Computed values

We ran r2SCAN meta-GGA on Ag$_{2}$AlCu [P3m1] and found that its cell volume per atom is 15.4 Å³/atom.

We ran PBE+D3(BJ) on C [Fd-3m] (at 6 GPa) and found that its cell volume per atom is 5.6 Å³/atom. Experimentally, C (Fd-3m) at ambient pressure has a volume of 5.67 Å³/atom (323 K, diffraction).

We ran DFT (PBEsol) on Ge2Si [I41/amd] (+3% biaxial strain in the (001) plane) and found that its lattice parameter a is 4.081 angstrom, its lattice parameter c is 16.36 angstrom, its mass density is 4.228 g cm⁻³, its mean nearest-neighbour distance is 2.440 angstrom, its shortest bond length from Ge to its first coordination sphere is 2.440 angstrom and its maximum first-shell Ge–neighbour separation r$_{max}$ is 2.481 angstrom.

We ran MACE-MPA-0 (machine-learned potential) on Mg$_{3}$PbS$_{4}$ [Pm$\bar{3}$m] and found that its cell volume per atom is 20.7 Å³/atom.

When N$_{2}$NaTa [R$\bar{3}$m] is calculated with DFT (PBEsol) (remark: doubtful), the directional harmonic mean hole mass ⟨1/m$_{h}$*⟩⁻¹ is 0.338 mₑ.

We ran DFT-LDA on LaZn$_{5}$ [P6/mmm] and found that its formation energy from the elements is -0.31 eV per atom. Experimentally, LaZn5 (P6/mmm) has a formation enthalpy of -188.4 kJ/mol (powder, 298 K, solution calorimetry in liquid tin).

We ran r2SCAN meta-GGA on antiperovskite AuK$_{3}$O and found that its cell volume per atom is 28.6 Å³/atom. Experiment gives AuK3O (Pm-3m) a volume of 28.78 Å³/atom (diffraction).

We ran DFT (PBEsol) on CsCl-type RhIn [Pm-3m] and found that its near-Fermi-level density of states (DOS, window half-width ≈ 0.2 eV) is 0.564 states/eV per atom, its average Fermi velocity is 4.045 10⁵ m/s, its isotropically averaged Drude plasma energy is 4.979 eV and its ⟨ρλ⟩ (orientational average) is 12.04 10⁻¹⁶ Ω m².

When alpha-GeTe (-2% uniaxial deformation along [1$\bar{1}$00]) is calculated with PBEsol0, the calculated E$_{g}$^dir is 1.631 eV.

We ran DFT (PBEsol) on C$_{2}$MoSi [P$\bar{4}$m2] and found that its frequency of the lowest Γ-point optical mode (negative values denote imaginary frequencies) is 195.4 cm^-1.

We ran DFT (PBEsol) on Mg$_{2}$N$_{2}$Sr [P$\bar{3}$m1] (+0.8% (0001) biaxial strain) and found that its second-order elastic constant C$_{13}$ is 51.05 GPa, its second-order elastic constant C$_{33}$ is 180.6 GPa, its second-order elastic constant C$_{44}$ is 83.66 GPa, its elastic strain energy is 1.154 meV/atom, its mean in-plane stress σ$_{∥}$ (positive = tensile) is 1.676 GPa and its Hill-averaged Poisson ratio is 0.194.

We ran PET-OMAD-S (machine-learned potential) on rock-salt CZr [Fm$\bar{3}$m] (under 1.5 GPa) and found that its cell volume per atom is 12.6 Å³/atom. In the lab, CZr (Fm-3m) at ambient pressure shows a volume of 12.98 Å³/atom (298 K, diffraction).

We ran DFT (PBEsol) on γ-CuI [F$\bar{4}$3m] and found that its Hill-averaged Poisson ratio is 0.349, its isotropic aggregate V$_{P}$ is 3.442 km s⁻¹, its polycrystalline shear wave velocity is 1.658 km s⁻¹ and its Θ$_{D}$ (elastic) is 186.8 K. Experimentally, it has a longitudinal speed of sound of 2.797 km/s (zincblende, single crystal, 300 K, Hill average of single-crystal constants, ultrasonic pulse) and a Debye temperature of 181 K (zincblende).

We ran DFT (PBEsol) on In [R$\bar{3}$m] and found that its cell volume per atom is 32.1 Å³/atom. As measured, In (I4/mmm) has a volume of 26.02 Å³/atom (diffraction).

When LaAlGe [I41md] (+2.4% biaxial strain in the (001) plane) is calculated with revPBE, the calculated VBM–CBM gap is 0.00 eV. As measured, unstrained LaAlGe (I41md) has a band gap of 0 eV (a metal, no gap).

When BMg$_{2}$Ni$_{3}$ [R$\bar{3}$m] is calculated with SevenNet-0 (machine-learned potential), the formation energy from the elements is -0.26 eV per atom.

When Al$_{2}$O$_{4}$Zn spinel [Fd$\bar{3}$m] is calculated with DFT (PBEsol) (remark: without LO-TO splitting), the maximum zone-center phonon frequency (no LO-TO splitting) is 755 cm^-1. Measurements on it find a highest zone-centre phonon of 758 cm⁻¹ (single crystal, Raman).

When ordered Mg$_{0.5}$Zn$_{0.5}$Se [P3m1] is calculated with mBJ, the effective mass of electrons is 0.22 mₑ.

When double perovskite AgBr$_{6}$Cs$_{2}$In is calculated with PET-OMAD-S (machine-learned potential), the bulk modulus B$_{0}$ is 27 GPa.

We ran r2SCAN meta-GGA on C15 Rh2La [Fd-3m] and found that its calculated VBM–CBM gap is 0.00 eV. Measurements on Rh2La (Fd-3m) find a band gap of 0 eV (a metal, no gap).

We ran DFT-LDA on Cs2SnBr4Cl2 [I4/mmm] and found that its effective mass of electrons is 0.42 mₑ.

We ran PET-OMAD-S (machine-learned potential) on cubic Li$_{2}$S (sheared by +4.5% between the [110] and [001] axes) (remark: without LO-TO splitting) and found that its maximum zone-center phonon frequency (no LO-TO splitting) is 388 cm^-1. Measurements on unstrained Li2S (Fm-3m) find a highest zone-centre phonon of 373 cm⁻¹ (powder, Raman spectroscopy).

We ran DFT (PBEsol) on rock-salt SSr [Fm$\bar{3}$m] (-0.5% uniaxial deformation along [001]) and found that its Hill-averaged Poisson ratio is 0.235, its isotropic aggregate V$_{P}$ is 5.179 km s⁻¹, its polycrystalline shear wave velocity is 3.049 km s⁻¹ and its Θ$_{D}$ (elastic) is 337.5 K.

We ran HSE06@PBE on Cd$_{2}$MgS$_{3}$ [I$\bar{4}$m2] and found that its calculated E$_{g}$^dir is 2.693 eV.

We ran HSE06@PBE on zinc-blende CSi (+2.4% uniaxial deformation along [110]) and found that its calculated E$_{g}$^dir is 5.544 eV. In the lab, unstrained CSi (3C, F-43m) shows a smallest direct gap of 6.0 eV (298 K).

We ran SevenNet-l3i5 (machine-learned potential) on D022 NbAl3 [I4/mmm] and found that its cell volume per atom is 16.0 Å³/atom.

When BGaP$_{2}$ [P$\bar{4}$m2] is calculated with GLLB-SC, the calculated VBM–CBM gap is 0.69 eV.

We ran DFT (PBEsol) on BCLiNi [P4/nmm] (remark: doubtful) and found that its lattice parameter c is 7.497 angstrom.

We ran DFT (PBEsol) on CHf$_{2}$N [P4/mmm] and found that its mass density is 13.52 g cm⁻³, its mean nearest-neighbour distance is 2.273 angstrom, its mean nearest-neighbour (NN) distance of carbon for a coordination number of 6 is 2.274 angstrom and its mean nearest-neighbour (NN) distance of nitrogen for a coordination number of 6 is 2.274 angstrom.

When CMoZr [I4$_{1}$md] is calculated with DFT (PBEsol), the c-axis resistivity–mean free path product is 23.89 10⁻¹⁶ Ω m².

We ran GFN1-xTB (tight binding) on fluorite-type CoSi2 [Fm-3m] (at 10 GPa) and found that its cell volume per atom is 13.0 Å³/atom. Measurements on CoSi2 (Fm-3m) at ambient pressure find a volume of 12.87 Å³/atom (diffraction).

We ran vdW-DF-C09 on rock-salt ScSe and found that its cell volume per atom is 20.0 Å³/atom. Measurements on it find a volume of 20.09 Å³/atom (diffraction).